Calculations on KBaBO3 (space group C2/m) with GGA-PBEsol yield a static dielectric constant of 14.
With GGA-PBEsol, we obtain for Li3PSe3S (space group Cm) a calculated smallest direct gap of 2.077 eV.
Calculations on intermetallic Ta2Nb3V (space group R-3m) with HSE06 yield a volume of 17 Å³/atom.
With GGA-PBEsol, we obtain for cesium sodium cadmium fluoride (Cs2NaCdF6) (space group Fm-3m) (+3.6% biaxial strain parallel to (001), zero out-of-plane strain) a lowest optical phonon at the zone centre (negative if imaginary) of 53.67 cm⁻¹.
In experiments on GaP (P63mc), the band gap is 2.19 eV (nanostructure, film, 10 K, photoluminescence excitation). With HSE06, we obtain for wurtzite GaP (space group P63mc) a calculated smallest direct gap of 2.208 eV.
With HSE12s, we obtain for vanadium molybdenum chromium oxide (VMo2CrO6) (space group R3) (at a pressure of 8 GPa) a volume of 9 Å³/atom.
With GGA-PBEsol, we obtain for intermetallic ScPtLi2 (space group P4/mmm) (at a pressure of 10 GPa) (remark: without LO-TO splitting) a highest zone-center phonon frequency of 482 cm-1.
With MACE-MPA-0 (machine-learned potential), we obtain for CuAl3N2S2 (space group P-4m2) a bulk modulus of 124 GPa.
With WC, we obtain for Ge2Sn4SiC (space group Amm2) (+1.6% [100] uniaxial strain) a density of states within about 0.2 eV of the Fermi level of 0.217 states/eV per atom.
With r2SCAN+D3(BJ), we obtain for Ba2InO3Br (space group P4/nmm) (-1% biaxial strain in the (001) plane) a static dielectric constant of 17.
With r²SCAN, we obtain for tantalum niobium vanadium nitride (Ta2NbV2N5) (space group P3m1) a formation energy of -1.3 eV/atom.
As measured, unstrained Bi2Te3 (R-3m) has a volume of 33.87 Å³/atom (diffraction). With r2SCAN+rVV10, we obtain for α-Bi2Te3 (-1.5% [11-20] uniaxial strain) a volume of 35 Å³/atom.
With HSE06, we obtain for francium silver gallium fluoride (Fr2AgGaF6) (space group Fm-3m) (biaxially strained by -1.5% in the (111) plane) a lattice constant a of 8.953 Å, a density of 6.831 g/cm³, a mean distance to the nearest neighbour of 2.228 Å, a shortest distance from F to its first shell of neighbours of 1.916 Å, a longest distance from F to its first shell of neighbours of 1.916 Å and a strain normal to the (111) plane of 1.384 %.
Calculations on Nb2O2IBr3 (space group P1) with r2SCAN+rVV10 yield a volume of 24 Å³/atom.
Calculations on intermetallic YAg2Zn2 (space group I4/mmm) (biaxially strained by -2.4% in the (110) plane) with PET-OMat-S (machine-learned potential) yield a lowest optical phonon at the zone centre (negative if imaginary) of 86.69 cm⁻¹.
With r2SCAN+D3(BJ), we obtain for Al3GaGeSb2Te (space group Cm) a mean electron effective mass of 0.16 m_e.
With HSE06, we obtain for Mg3CdTe4 (space group P-4m2) a lattice constant a of 4.596 Å, a lattice constant c of 12.93 Å, a density of 4.229 g/cm³ and a mean distance to the nearest neighbour of 2.804 Å.
In experiments on unstrained TiO2 (phase not stated), the refractive index is 2.9 (at 488 nm, 298 K). In experiments on unstrained TiO2 (rutile, P42/mnm), the electronic permittivity is 7 (single crystal, direction not clearly stated). With BLYP+U, we obtain for TiO2-II (space group Pbcn) (-1.5% biaxial strain in the (001) plane) a mean electronic relative permittivity of 6.546 and a long-wavelength refractive index (mean over directions) of 2.558.
With vdW-DF3-opt2, we obtain for potassium calcium chloride (K2CaCl4) (space group C2/m) a volume of 28 Å³/atom.
With r²SCAN, we obtain for TaTiGe2 (space group P2/m) a density of 9.523 g/cm³, a mean distance to the nearest neighbour of 2.611 Å, a lattice constant a of 2.994 Å, a lattice constant b of 3.771 Å, a lattice constant c of 5.959 Å and a β of the conventional cell of 104.2 °.
Calculations on In5PAsSb3 (space group Imm2) with PBE0 yield a calculated smallest direct gap of 0.747 eV.
Calculations on Lu2SiS (space group R-3m) with r2SCAN+SOC yield a volume of 21 Å³/atom.
Calculations on potassium copper fluoride (KCuF2) (space group R-3m) with evGW0@r2SCAN yield a calculated band gap of 5.5 eV.
In the lab, BN (hexagonal (layered), P63/mmc) shows a smallest direct gap of 6.42 eV (film, 300 K, photocurrent excitation spectroscopy). Calculations on c-BN (biaxially strained by +1.6% in the (110) plane) with LDA yield a calculated smallest direct gap of 8.225 eV.
With GGA-PBEsol, we obtain for calcium gold lithium germanide (CaAuLiGe2) (space group I-4m2) a lowest optical phonon at the zone centre (negative if imaginary) of 70.79 cm⁻¹.
With GGA-PBEsol, we obtain for sodium lead cadmium chloride (Na2PbCdCl6) (space group R3) an elastic constant C13 of 22.13 GPa, an elastic constant C33 of 37.15 GPa, an elastic constant C44 of 11.60 GPa, a Poisson's ratio (Hill average) of 0.348, a longitudinal speed of sound in a polycrystal of 3.310 km/s and a transverse speed of sound in a polycrystal of 1.598 km/s.
With LDA, we obtain for intermetallic MnAl4 (space group Im-3m) a net magnetic moment of 0.0 μB/atom.
With LDA, we obtain for CaIr2Al3 (space group P4/mmm) a density of states within about 0.2 eV of the Fermi level of 0.268 states/eV per atom.
Calculations on GeSc2Te4 (space group R3m) with vdW-DF3-opt1 (remark: doubtful: it includes the strain energy of another functional's geometry) yield a formation energy of -0.9 eV/atom.
Calculations on Ba2LiO2Br (space group R-3m) with SevenNet-0 (machine-learned potential) yield a formation energy of -2.3 eV/atom.
Measurements on unstrained CsK2ScP2O8 (P-3m1) find a volume of 14.72 Å³/atom (293 K, diffraction). Calculations on CsK2ScP2O8 (space group P-3m1) (+2.4% uniaxial strain along [11-20]) with vdW-DF2 yield a volume of 16 Å³/atom.
With r2SCAN+D3(BJ), we obtain for KAgCaSeS (space group P-1) (remark: doubtful: it includes the strain energy of another functional's geometry) a formation energy of -1.3 eV/atom.